When AuSn (P63/mmc) is measured, the volume is 22.35 Å³/atom (diffraction). We ran r2SCAN meta-GGA on δ-AuSn [P63/mmc] and found that its volume is 23.0 Å³/atom.
When tetragonal TiBe12 is calculated with r2SCAN+rVV10, the formation energy is -0.16 eV/atom.
In the lab, K2Au2SnS4 (P-1) shows a band gap of 2.78 eV. When K2Au2SnS4 [P-1] (at the r2SCAN+rVV10 geometry) is calculated with G0W0 from r2SCAN, plus r2SCAN's shift by spin-orbit coupling, the theoretical band gap is 3.14 eV.
Measurements on RbBiGeS4 (P21/c) find a volume of 27.41 Å³/atom (153 K, diffraction). We ran vdW-DF-cx on RbBiGeS4 [P21/c] and found that its volume is 26.7 Å³/atom.
Experiment gives CrSi2 (P6222) a = 4.42, c = 6.35 Å (C40). When C40 CrSi2 [P6222] is calculated with HSE06+D3, the lattice constant a is 4.290 Å and the lattice constant c is 6.203 Å.
Experiment gives CaWO4 (I41/a) an electronic permittivity of 3.4 (in the basal plane). When CaWO4 [I41/a] is calculated with PBE+D3, the electronic permittivity is 3.82.
We ran PBE+D3 on 1T-VSe2 [P-3m1] and found that its spin moment of V is 0.44 μB.
In the lab, CsSbS2 (P21/c) shows a = 7.715, c = 7.059 Å (structure determination, on the paper's own axes). When CsSbS2 [P21/c] is calculated with r2SCAN+rVV10, the lattice constant a is 7.539 Å, the lattice constant b is 9.802 Å, the lattice constant c is 7.121 Å and the cell angle β is 102.32 degrees.
As measured, KFeO2 (Pbca) has an ordered moment of 3.91 μB (for Fe, neutron powder diffraction). When KFeO2 [Pbca] is calculated with B3LYP, the spin moment of Fe is 3.66 μB.
In experiments on NaI (Fm-3m), the longitudinal speed of sound is 2.72 km/s (298 K), the transverse speed of sound is 1.518 km/s (NaCl structure, polycrystal, derived from elastic constants and density, VRH average) and the Debye temperature is 167 K (NaCl structure, 298 K, from elastic constants, from room-temperature elastic constants). We ran DFT (PBEsol) on NaI [Fm-3m] and found that its longitudinal speed of sound is 2.78 km/s, its transverse speed of sound is 1.56 km/s and its Debye temperature is 159 K.
We ran AM05 on NaBO2 [R-3c] and found that its theoretical least direct gap is 4.20 eV.
When Na2ZnGe2S6 (Cc) is measured, the band gap is 3.25 eV. When Na2ZnGe2S6 [Cc] (using the r²SCAN-relaxed structure) is calculated with r2SCANh, the theoretical least direct gap is 3.45 eV.
Experiment gives FePt (P4/mmm) a formation enthalpy of -0.238 eV per atom (give or take 0.02). We ran DFT (PBE) on fct FePt and found that its formation energy is -0.23 eV/atom.
When Co2TiSi [Fm-3m] is calculated with r2SCAN+rVV10, the volume is 11.6 Å³/atom.
When YCu2 [Imma] is calculated with B3LYP, the formation energy is -0.34 eV/atom.
Experimentally, CaCO3 (Pnma) has a = 5.739, b = 4.962, c = 7.971 Å (diffraction, on the paper's own axes). When aragonite CaCO3 [Pnma] is calculated with r2SCAN+D3, the lattice constant a is 5.657 Å, the lattice constant b is 4.941 Å and the lattice constant c is 7.910 Å.
Experiment gives HfSi (Pnma) a volume of 16.97 Å³/atom (diffraction). When FeB-type HfSi [Pnma] is calculated with DFT (PBE), the volume is 17.2 Å³/atom.
In experiments on As (R-3m), the Young's modulus is 75.8 GPa, the C11 is 130 GPa (trigonal, single crystal, 298 K), the C12 is 30.3 GPa (single crystal, ultrasonic pulse echo) and the C13 is 64.3 GPa (single crystal, ultrasonic pulse echo). When gray As [R-3m] is calculated with optB86b-vdW, the isotropic shear modulus is 33.3 GPa, the isotropic Young's modulus is 81.5 GPa, the isotropic Poisson's ratio is 0.222, the elastic constant C11 is 135 GPa, the elastic constant C12 is 42.7 GPa and the elastic constant C13 is 29.5 GPa.
When Tb3Fe5O12 garnet is calculated with r2SCANh (remark: 4f levels left out), the theoretical band gap is 2.70 eV.
When RbCu2VS4 [Ama2] is calculated with r2SCAN+D3, the formation energy is -0.96 eV/atom.
Measurements on NbN (Fm-3m) find a volume of 10.50 Å³/atom (diffraction). When cubic NbN is calculated with MS2, the volume is 10.6 Å³/atom.
In experiments on HfNiSn (F-43m), the shear modulus is 65.9 GPa (half-Heusler, isotropic polycrystal, printed as c44, RUS), the Young's modulus is 161.1 GPa (half-Heusler, polycrystal, hot-pressed, RUS) and the Poisson's ratio is 0.223 (half-Heusler, polycrystal, hot-pressed). We ran BEEF-vdW on half-Heusler HfNiSn [F-43m] and found that its isotropic shear modulus is 75.1 GPa, its isotropic Young's modulus is 187 GPa, its isotropic Poisson's ratio is 0.246, its elastic constant C11 is 231 GPa, its elastic constant C12 is 68.9 GPa and its elastic constant C13 is 68.9 GPa.
When PdPb2 (I4/mcm) is measured, the volume is 22.95 Å³/atom (diffraction). We ran vdW-DF3-opt2 on PdPb2 [I4/mcm] and found that its volume is 23.6 Å³/atom.
We ran optB86b-vdW on chalcopyrite LiGaTe2 and found that its formation energy is -0.60 eV/atom.
Measurements on MgTi2O5 (Cmcm) find a band gap of 3.4 eV (pseudobrookite). We ran r2SCANh on pseudobrookite MgTi2O5 and found that its theoretical band gap is 4.20 eV.
Experiment gives LiCl (Fm-3m) a C44 of 24.95 GPa (B1, single crystal, 298 K, adiabatic). We ran vdW-DF3-opt2 on rock-salt LiCl [Fm-3m] and found that its elastic constant C33 is 64.4 GPa, its elastic constant C44 is 26.8 GPa and its elastic constant C66 is 26.8 GPa.
Measurements on ScPt3 (Pm-3m) find a volume of 15.50 Å³/atom (diffraction). When Cu3Au-type ScPt3 is calculated with r2SCAN+rVV10, the volume is 15.6 Å³/atom.
Experiment gives Pb2NbO2(SeO3)2Cl (monoclinic) a band gap of 3.67 eV. We ran G0W0 from r2SCAN, plus r2SCAN's shift by spin-orbit coupling on Pb2NbO2(SeO3)2Cl [P21] (using the r²SCAN-relaxed structure) and found that its theoretical band gap is 4.39 eV.
When CeNiC2 [Amm2] is calculated with r2SCAN meta-GGA, the bulk modulus is 140 GPa.
Experiment gives Ho (P63/mmc) a volume of 31.12 Å³/atom (diffraction). When hcp Ho [P63/mmc] is calculated with vdW-DF3-opt2, the volume is 29.9 Å³/atom.
We ran SCAN on LaRu4Sb12 [Im-3] and found that its elastic constant C33 is 215 GPa, its elastic constant C44 is 45.0 GPa and its elastic constant C66 is 45.0 GPa.
We ran LAK on monoclinic Sr2CaWO6 and found that its formation energy is -3.08 eV/atom.